DFT-LDA predicts that Na3RbF4 (Cmmm) has an average electron effective mass of 0.87 m0.

r2SCAN meta-GGA predicts that HfO₆Pb₂Ti (P4/mmm) (at p = 6 GPa) has a calculated bandgap energy of 1.98 eV.

MACE-MPA-0 (machine-learned potential) gives HfO₆RuSr₂ (I4/m) a lowest zone-center optical phonon frequency (negative if imaginary) of -36.35 cm-1.

revTPSS predicts that Co₈Ta₂TiW (P3m1) (remark: doubtful) has a cell volume per atom of 12.0 Å³/atom.

r2SCAN+D3(BJ) predicts that Bi3SbSTe5 (P1) has a ΔHf of -0.25 eV/atom.

MACE-MPA-0 (machine-learned potential) gives AuInSe₈V₄ (F4̄3m) a lowest zone-center optical phonon frequency (negative if imaginary) of 37.47 cm-1.

AM05 predicts that Ag₅Y (P6/mmm) has a ΔHf of -0.10 eV/atom.

DFT-LDA predicts that AuGaSSe (P3m1) has an average DOS within approximately ±0.2 eV of the Fermi level of 0.210 states/eV per atom and an average vF of 3.081 10⁵ m/s.

DFT (PBEsol) gives layered hexagonal AlN (P63/mmc) (at 10 GPa) a cell volume per atom of 9.4 Å³/atom. Experimentally, AlN (P63mc) at ambient pressure has a volume of 10.43 Å³/atom (diffraction).

RPBE gives a sheet of Sn2S2SeTe (remark: doubtful: it includes the strain energy of another functional's geometry) a ΔHf of -0.23 eV/atom.

PET-OMat-S (machine-learned potential) predicts that LiLaSb2O7 (I-4m2) has a cell volume per atom of 14.2 Å³/atom.

DFT (PBE) predicts that YScO3 (P63/mmc) (on the lattice of YTiO3) has a mean NN distance of 2.075 angstrom and an avg. NN distance at the Sc site (5 neighbors) of 2.028 angstrom.

rev-vdW-DF2 gives Ge₂SbScTe₅ (P3m1) (+0.5% equibiaxial strain in (101̄0)) a cell volume per atom of 29.3 Å³/atom.

DFT-LDA predicts that osbornite (NTi) has a K0 of 319 GPa. In the lab, it shows a bulk modulus of 277 GPa.

DFT-LDA predicts that Zr2TiMoSe8 (P2/m) (remark: doubtful: the average over energy may be far from the value at the Fermi level itself, and can even change the other way) has an average DOS within approximately ±0.4 eV of the Fermi level of 0.469 states/eV per atom.

DFT-LDA predicts that HfSi₄V₂W (Pm) has a ΔHf of -0.42 eV/atom.

DFT (PBEsol) gives GeSi3 (P2/m) (-1.6% biaxial strain in the (100) plane) (remark: without LO-TO splitting) a highest optical phonon frequency at Γ of 508 cm-1. In experiments on Si0.75Ge0.25 (diamond-type random alloy, Fd-3m), the highest zone-centre phonon is 502 cm⁻¹ (film, 300 K, Raman scattering).

r2SCAN+rVV10 predicts that zinc-blende CSn has a cell volume per atom of 16.0 Å³/atom.

DFT (PBEsol) predicts that Cu₇InO₄ (C2/m) has a calculated bandgap energy of 0.27 eV.

DFT (PBE) predicts that Ta3Pt3Ge2Si (P-6) (remark: doubtful: it includes the strain energy of another functional's geometry) has a ΔHf of -0.46 eV/atom.

DFT (PBEsol) gives AgBiEu (P6₃/mmc) (+2% equibiaxial strain in (0001)) a strain component in the direction normal to (0001) of -2.778 %.

PBE+U gives Ba₂CrMnO₆ (Fm3̄m) a ΔHf of -2.45 eV/atom.

optB88-vdW gives InBSb2 (R3m) a c33 of 109.5 GPa, a c44 of 22.88 GPa, a Poisson's ratio (Voigt–Reuss–Hill average) of 0.303, a Vickers hardness predicted by an empirical model of 3.294 GPa, a speed of sound (longitudinal, polycrystalline) of 3.725 km/s and a transverse sound velocity vt of the polycrystalline aggregate of 1.980 km/s.

r2SCAN+rVV10 predicts that RhPt2 (P-3m1) (remark: doubtful: it includes the strain energy of another functional's geometry) has a ΔHf of 0.00 eV/atom.